Computed values

crystal & space group & case & method & remark & result & experiment \\
\hline
TeSe3 & P4/mmm & - & PBEsol & - & volume 24.0 Å³/atom & - \\
diamond cubic tin & - & - & PBE+D3(BJ) & - & volume 35.9 Å³/atom & volume 34.19 Å³/atom (diffraction) \\
2H-SiC & P63mc & +1.6% biaxial strain in the (10-10) plane & PBEsol & - & hole effective mass mh* harmonically averaged over directions 0.656 m_0; strain energy 8.177 meV/atom; avg. in-plane stress (+ = tension) 8.390 GPa & unstrained SiC (α, hexagonal, P63mc): hole mass 1 m_e \\
wurtzite gallium phosphide & P6_3mc & - & PBEsol & - & volume 20.1 Å³/atom & GaP (F-43m): volume 20.24 Å³/atom (diffraction) \\
WVMo2O8 & Pmmm & - & PBE & doubtful & maximum site-projected spin moment 0.565 μ_B & - \\
Sn2SiGe3 & P3m1 & - & LDA & - & E_f 0.08 eV/atom & - \\
GeBi3SbS7 & P3m1 & - & rev-vdW-DF2 & - & D_calc 5.860 g cm⁻³; mean distance to the closest neighbouring atom 2.748 Å; a 3.975 Å; cell parameter along the c axis 21.66 Å; S-site bond distance averaged over the first neighbor shell 2.823 Å & - \\
ZrGeSi4N8 & R3m & - & GFN1-xTB (tight binding) & - & volume 9.7 Å³/atom & - \\
MoPt2-type WPt2 & - & - & vdW-DF-cx & - & DOS within ~0.2 eV of EF 0.558 states/eV per atom; average vF 5.617 10⁵ m/s & - \\
TaGe & F-43m & - & PW91 & - & DOS within ~0.2 eV of EF 0.823 states/eV per atom; average vF 3.793 10⁵ m/s & - \\
aluminum nitride & P6_3/mmc & NiAs-type before relaxation & PW91 & - & calculated energy gap 4.78 eV & AlN (hexagonal): band gap 6.2 eV (300 K, direct) \\
HfNb2CN2 & P3m1 & - & r2SCAN & - & volume 11.2 Å³/atom & - \\
ζ-FeZn13 & - & - & AM05 & - & volume 13.3 Å³/atom & volume 14.66 Å³/atom (293 K, diffraction) \\
MnRh2NiAl4 & Cmmm & - & PBE & - & total magnetic moment per atom 0.12 μB per atom & - \\
CdGa2GeN4 & I-4 & -1.5% (001) biaxial strain & WC & doubtful & hole effective mass mh* harmonically averaged over directions 0.312 m_0 & - \\
WSSe & - & 2D sheet & PBEsol & doubtful & ionization potential 5.32 eV & - \\